Simulation summary

We ran PBEsol on AgTi2 in Cmcm and found that its density of states within about 0.4 eV of the Fermi level is 1.349 states/eV per atom, its spin polarisation near the Fermi level is 2.18 %, its largest spin moment on one atom is 0.290 μB and its energy relative to the I4/mmm order is 136.8 meV/atom.
We ran r²SCAN on AgHf2N3 in P-3m1 and found that its electron effective mass is 0.56 electron masses.
We ran EAM (force field) on Al3NiPt2 in P-4m2 (remark: without LO-TO splitting) and found that its highest zone-center phonon is 294 cm⁻¹.
When InKS2 in Pna21 ((100) plane strained biaxially by +2%, remaining dimensions unchanged) is calculated with revPBE0, the computed band gap is 3.8 eV.
When NiAs-type SnPt in P63/mmc (+1.5% isotropic strain within the (11-20) plane) is calculated with PBEsol, the density of states within about 0.2 eV of the Fermi level is 0.382 states/eV per atom, the mean Fermi velocity is 9.292 10⁵ m/s, the energy relative to the unstrained cell is 5.069 meV/atom and the mean in-plane stress, positive in tension is 2.826 GPa.
We ran PET-OMat-S (machine-learned potential) on LiAcFeH6 in P3m1 and found that its lowest optical phonon at the zone centre (negative if imaginary) is 98.51 cm⁻¹.
When clinopyroxene manganese metagermanate (↑↓↑↓ spin stacking of (001) planes) is calculated with PBEsol+U (remark: doubtful: it includes the strain energy of another functional's geometry), the energy relative to the ferromagnetic start is -17.89 meV per Mn atom.
We ran PET-OMat-S (machine-learned potential) on AlCr3B4 in Pmmm and found that its formation energy is -0.4 eV per atom.
We ran PBEsol on SnRh6Mo in P4/mmm (-1% isotropic strain within the (001) plane) and found that its computed band gap is 0.0 eV.
We ran PBEsol on TiNiAl6 in C2/m (at 2.5 GPa) and found that its volume is 14 Å³ per atom.
When Si13C in Imm2 (under 10 GPa) is calculated with PBEsol, the volume is 17 Å³ per atom.
We ran PET-OMat-S (machine-learned potential) on MnRhCoGe in F-43m (+2% uniaxial strain along [111]) and found that its energy relative to the unstrained cell is 3.495 meV/atom and its uniaxial stress, positive in tension is 4.199 GPa.
We ran WC on rubidium hexachlorostannate(IV) in Fm-3m (lattice fixed to that of K2SnCl6) and found that its computed band gap is 1.9 eV. In the lab, unstrained Rb2SnCl6 (Fm-3m) shows an optical gap of 4.42 eV (powder, diffuse reflectance).
We ran r²SCAN on CuCo2Zr3 in P4/mmm (+0.5% isotropic strain within the (001) plane) and found that its lattice constant a is 3.216 Å, its lattice constant c is 9.488 Å, its density is 7.703 g/cm³, its mean distance to the nearest neighbour is 2.758 Å, its shortest distance from Co to its first shell of neighbours is 2.743 Å and its longest distance from Co to its first shell of neighbours is 3.216 Å.
When Bi2FeF8 in C2/m (+1.5% isotropic strain within the (001) plane) is calculated with HSE06, the largest spin moment on one atom is 3.604 μB, the energy relative to the unstrained cell is 2.293 meV/atom and the mean in-plane stress, positive in tension is 1.620 GPa.
We ran PBEsol on AlInNa2Se4 in I-4 and found that its lowest optical phonon at the zone centre (negative if imaginary) is 50.21 cm⁻¹, its mean electronic relative permittivity is 5.203 and its long-wavelength refractive index (mean over directions) is 2.281.
We ran optB88-vdW on IrSr3 in P6322 and found that its density of states within about 0.2 eV of the Fermi level is 0.566 states/eV per atom.
We ran PET-OMat-S (machine-learned potential) on Ni2ZrMg in P4/mmm (P4/mmm ordering, 33% unlike pairs) and found that its energy relative to the Fm-3m order is 43.98 meV/atom.
We ran r²SCAN on TiYF6 in Fm-3m (-1% isotropic strain within the (110) plane) and found that its largest spin moment on one atom is 0.900 μB.
We ran vdW-DF2 on Cd2Cu4MnMg in P4/mmm and found that its density of states within about 0.4 eV of the Fermi level is 0.422 states/eV per atom and its largest spin moment on one atom is 3.723 μB.
We ran r²SCAN on PdZr2Si2 in Immm (under 6 GPa) and found that its longest distance from Pd to its first shell of neighbours is 2.410 Å and its change in volume is -3.408 %.
We ran HSE06 on Co2Cr2VNb3 in Cmcm (remark: doubtful: it includes the strain energy of another functional's geometry) and found that its energy relative to the I4mm order is -28.85 meV/atom.
We ran PBEsol on Ga4IrRu3 in R-3m and found that its volume is 14 Å³ per atom.
We ran PBEsol on AlMn3B4 in Pmmm (+1% isotropic strain within the (001) plane) and found that its longest distance from B to its first shell of neighbours is 1.734 Å and its strain normal to the (001) plane is -0.634 %.
When Zn6HgCdTe8 in Cm (uniaxial strain ∥ [010]: +3%, transverse dimensions constant) is calculated with HSE06, the computed band gap is 1.4 eV.
We ran r²SCAN on Sn3Si3N8 in R3 and found that its computed band gap is 1.9 eV.
When Si2H2Cl4 in P21/c is calculated with HSE06, the computed band gap is 5.8 eV.
We ran RPA@PBEsol on PtFe3 in P2/m (remark: doubtful: it includes the strain energy of another functional's geometry) and found that its formation energy is -0.2 eV per atom.
When Ni2Co5Ge4 in P3m1 is calculated with r²SCAN, the lattice constant a is 3.955 Å, the lattice constant c is 9.905 Å, the density is 8.693 g/cm³ and the mean distance to the nearest neighbour is 2.352 Å.
When AlGa2P3 in Cm (Cm ordering, 39% unlike pairs) is calculated with PBEsol+D3(BJ), the volume is 20 Å³ per atom.
We ran MACE-MPA-0 (machine-learned potential) on NKN in Cm (remark: doubtful; without LO-TO splitting) and found that its highest zone-center phonon is 852 cm⁻¹.
We ran r²SCAN on PtNiNb in Pma2 and found that its density is 13.07 g/cm³, its mean distance to the nearest neighbour is 2.527 Å, its lattice constant a is 5.074 Å, its lattice constant b is 7.010 Å, its lattice constant c is 4.954 Å and its mean distance from the Pt site to its 6 nearest neighbours is 2.557 Å.